Computed values

Within rVV10, 3R-WSe2 in R3m (remark: doubtful) is found to have a lattice thermal conductivity in the c direction at 300 K of 2.599 W/mK. Experimentally, WSe2 (P63/mmc) has a thermal conductivity of 2.45 W/(m K) (along c, 295 K, time-domain thermoreflectance).
Ta3Nb3As3Sb2P in C2 (-2.25% biaxial strain in the (001) plane) was studied in HSE06, where its calculated VBM–CBM gap equals 0.00 eV.
Within r2SCAN, NaZnP in P63/mmc (remark: without LO-TO splitting) is found to have a top zone-centre optical mode of 345 cm⁻¹.
GdSnN in P4/nmm (at 0.5 GPa) was studied in HSE06 (remark: without LO-TO splitting), where its top zone-centre optical mode equals 528 cm⁻¹.
MoIr2Al in P4/mmm was studied in PBEsol, where its DOS near E_F (about ±0.2 eV) equals 0.302 states/eV per atom, its mean magnitude of the group velocity on the Fermi surface equals 6.956 10⁵ m/s, its shear modulus (VRH average) equals 169.2 GPa, its polycrystalline Young's modulus (Hill) equals 425.1 GPa, its elastic stiffness constant C11 equals 560.4 GPa and its elastic stiffness constant C12 equals 120.9 GPa.
Within r2SCAN, Ru4Ni2Al5Ga in I4/mmm is found to have a v_t (polycrystal) of 3.791 km s⁻¹ and a Θ_D (elastic) of 535.8 K.
Within PBEsol, Zr3Si3N8 in R-3m (remark: without LO-TO splitting) is found to have a top zone-centre optical mode of 875 cm⁻¹.
Within PBEsol, LiCuInAlS4 in I-4 is found to have a static ε_r of 8.8.
Within HSE06, MoPt in Pmma (biaxially strained by -2.4% in the (010) plane) is found to have a minimum optical phonon frequency ω_min at the Γ point (imaginary modes negative) of 102.3 cm⁻¹.
Within r2SCAN, Ca8LiPd3 in P422 (remark: without LO-TO splitting) is found to have a top zone-centre optical mode of 301 cm⁻¹.
CaPdBi2O6 in R3 was studied in HISS, where its calculated VBM–CBM gap equals 2.96 eV.
Within HISS, YAg2In4 in P4/mmm is found to have an atomic volume of 23.3 Å3/atom.